DFT-r2SCAN predicts that MgSnF6 in R-3 has a heat of formation of -3.17 eV atom⁻¹.

DFT-r2SCAN gives AgMgP2O7 in C2 a heat of formation of -2.18 eV atom⁻¹.

DFT-r2SCAN gives LaPdP in No. 194 a heat of formation of -1.44 eV atom⁻¹.

DFT-r2SCAN predicts that pyrochlore Sm<sub>2</sub>Ti<sub>2</sub>O<sub>7</sub> has a heat of formation of -3.60 eV atom⁻¹.

DFT-r2SCAN gives NdCuOTe in No. 129 a heat of formation of -1.99 eV atom⁻¹.

r2SCAN+U predicts that Ba<sub>2</sub>Mn(PO<sub>4</sub>)<sub>2</sub> in No. 14 has a heat of formation of -2.98 eV atom⁻¹.

r2SCAN+U predicts that SrMoO<sub>3</sub> in No. 2 has a heat of formation of -2.64 eV atom⁻¹. In the lab, SrMoO3 (Pm-3m) shows a formation enthalpy of -306 kcal/mol (298 K).

DFT-r2SCAN predicts that CaHfO<sub>3</sub> in No. 74 has a heat of formation of -3.63 eV atom⁻¹. Experimentally, CaHfO3 (Pnma) has a formation enthalpy of -425.1 kcal/mol (298 K).

r2SCAN+rVV10 predicts that Cr<sub>2</sub>ZrO<sub>8</sub> in No. 164 has a heat of formation of -2.29 eV atom⁻¹.

DFT-r2SCAN predicts that CuGaS<sub>2</sub> in No. 31 has a heat of formation of -0.63 eV atom⁻¹.

DFT-r2SCAN predicts that Na2BaSi2O6 in P21 has a heat of formation of -2.86 eV atom⁻¹.

r2SCAN+U gives Gd5V2O12 in C2 a heat of formation of -3.43 eV atom⁻¹.

DFT-r2SCAN gives FeSbSe in No. 14 a heat of formation of -0.14 eV atom⁻¹.

DFT-r2SCAN predicts that rutile CrO<sub>2</sub> has a heat of formation of -2.19 eV atom⁻¹. As measured, it has a formation enthalpy of -598 kJ/mol, or -2.066 eV/atom (298 K).

r2SCAN+rVV10 gives CsYZnTe<sub>3</sub> in No. 63 a heat of formation of -1.31 eV atom⁻¹.

r2SCAN+rVV10 predicts that CuAu-ordered CuInTe<sub>2</sub> in No. 115 has a heat of formation of -0.33 eV atom⁻¹. Measurements on CuInTe2 (I-42d) find a formation enthalpy of -107.1 kJ/mol.

DFT-r2SCAN predicts that Pr<sub>4</sub>C<sub>2</sub>Cl<sub>5</sub> in No. 71 has a heat of formation of -1.87 eV atom⁻¹.

DFT-r2SCAN gives KNaEuTaO<sub>5</sub> in No. 129 a heat of formation of -2.82 eV atom⁻¹.

DFT-r2SCAN gives orthorhombic Bi<sub>4</sub>Ti<sub>3</sub>O<sub>12</sub> in No. 41 a heat of formation of -2.29 eV atom⁻¹.

DFT-r2SCAN gives LuMoO<sub>4</sub>Cl in No. 2 a heat of formation of -2.70 eV atom⁻¹.

DFT-r2SCAN gives PdAuF<sub>5</sub> in No. 2 a heat of formation of -1.28 eV atom⁻¹.

DFT-r2SCAN predicts that Na<sub>2</sub>CeS<sub>3</sub> in No. 12 has a heat of formation of -1.80 eV atom⁻¹.

DFT-r2SCAN gives AgCuIn<sub>2</sub>S<sub>4</sub> in No. 121 a heat of formation of -0.60 eV atom⁻¹.

r2SCAN+rVV10 predicts that SrAu<sub>2</sub>S<sub>2</sub> in No. 141 has a heat of formation of -1.02 eV atom⁻¹.

DFT-r2SCAN gives Y<sub>3</sub>AlO<sub>6</sub> in No. 148 a heat of formation of -3.70 eV atom⁻¹.

DFT-r2SCAN gives LaYCu<sub>2</sub>O<sub>4</sub> in No. 164 a heat of formation of -2.51 eV atom⁻¹.

r2SCAN+U gives usovite-type Ba<sub>2</sub>CaCuFe<sub>2</sub>F<sub>14</sub> a heat of formation of -3.28 eV atom⁻¹.

r2SCAN+U predicts that MnIn2O4 in Fd-3m has a heat of formation of -1.95 eV atom⁻¹.

DFT-r2SCAN gives CaPtAs in I41md a heat of formation of -1.15 eV atom⁻¹.

DFT-r2SCAN predicts that NaBa<sub>4</sub>Bi<sub>3</sub>O<sub>12</sub> in No. 229 has a heat of formation of -1.99 eV atom⁻¹.

DFT-r2SCAN gives AlH3 in Cmcm a heat of formation of -0.06 eV atom⁻¹. In the lab, AlH3 (R-3c) shows a formation enthalpy of -11.4 kJ/mol (powder, calorimetry).

DFT-r2SCAN gives KMgCl3 in P4/mbm a heat of formation of -2.21 eV atom⁻¹.